Within PBEsol, Ba<sub>3</sub>In<sub>2</sub>As<sub>4</sub> in C2/c, #15 is found to have a transverse speed of sound in a polycrystal of 1.891 km/s and an elastic Debye temperature of 199.0 K.
Within PBE0, SrCuTeF in P4/nmm, #129 is found to have a computed band gap of 3.26 eV.
Within HSE06, ScInGa2N4 in R-3m (-2.4% biaxial strain in the (0001) plane) is found to have a computed smallest direct gap of 3.180 eV.
CrB-type yttrium monosilicide was studied in r2SCAN+D3(BJ)-ATM, where its volume equals 21.5 Å³ per atom.
HfPtSi in Pnma, #62 was studied in r2SCAN, where its lattice constant a equals 6.558 Å, its lattice constant b equals 3.885 Å, its lattice constant c equals 7.516 Å, its density equals 13.93 g/cm³, its mean distance to the nearest neighbour equals 2.553 Å and its shortest distance from Pt to another atom equals 2.463 Å. Experimentally, HfPtSi (Pnma) has a = 6.544, b = 3.88, c = 7.5 Å (X-ray diffraction, on the paper's own axes).
Within WC, triclinic ZnScInSSe3 in #1 (remark: doubtful) is found to have a hole mass (harmonic mean over directions) of 0.899 m_e.
Within PBEsol, Sr<sub>2</sub>Bi<sub>2</sub>O<sub>2</sub>S<sub>3</sub> in C2/m, #12 is found to have a hole mass (harmonic mean over directions) of 0.514 m_e, a shear modulus (Hill average) of 25.17 GPa, a Young's modulus (Hill average) of 64.66 GPa, a Poisson's ratio (Hill average) of 0.285 and a longitudinal speed of sound in a polycrystal of 3.730 km/s.
Within PBEsol, Y<sub>2</sub>HfO<sub>3</sub> in I4/mmm, #139 is found to have an elastic constant C33 of 317.6 GPa, an elastic constant C44 of 27.43 GPa, a Drude plasma energy (mean over directions) of 7.268 eV, a Drude plasma energy (in the basal plane) of 7.841 eV, a Drude plasma energy (along c) of 5.958 eV and a resistivity times mean free path, ρλ (mean over directions) of 7.604 10⁻¹⁶ Ω m².
zinc telluride (ZnTe) in P6<sub>3</sub>/mmc, #194 was studied in r2SCAN, where its density of states within about 0.2 eV of the Fermi level equals 0.264 states/eV per atom and its mean Fermi velocity equals 5.019 10⁵ m/s.
Pb<sub>3</sub>Zn<sub>3</sub>Se<sub>5</sub>Te in P3m1, #156 was studied in AM05 (remark: doubtful: it includes the strain energy of another functional's geometry), where its formation energy equals -0.41 eV per atom.
Ti<sub>4</sub>PAsBiSb in P2/m, #10 (+1.5% biaxial strain in the (001) plane) was studied in PBEsol, where its lowest optical phonon at the zone centre (negative if imaginary) equals 58.21 cm⁻¹.
PbSeS in Pmn2<sub>1</sub>, #31 was studied in SG4, where its volume equals 28.9 Å³ per atom.
ZrSi<sub>3</sub>C<sub>4</sub> in Amm2, #38 was studied in r2SCAN, where its mean electron effective mass equals 0.43 electron masses.
Within SevenNet-0 (machine-learned potential), In<sub>4</sub>NPAs<sub>2</sub> in P3m1, #156 (remark: without LO-TO splitting) is found to have a highest zone-center phonon frequency of 463 cm⁻¹.
NiIn<sub>2</sub> in Fm-3m, #225 (+2% biaxial strain in the (001) plane) was studied in HSE06, where its lowest optical phonon at the zone centre (negative if imaginary) equals 123.9 cm⁻¹.
MnPt<sub>2</sub> in Immm, #71 was studied in r2SCAN (remark: not the ground state), where its net magnetic moment equals 1.41 μB per atom.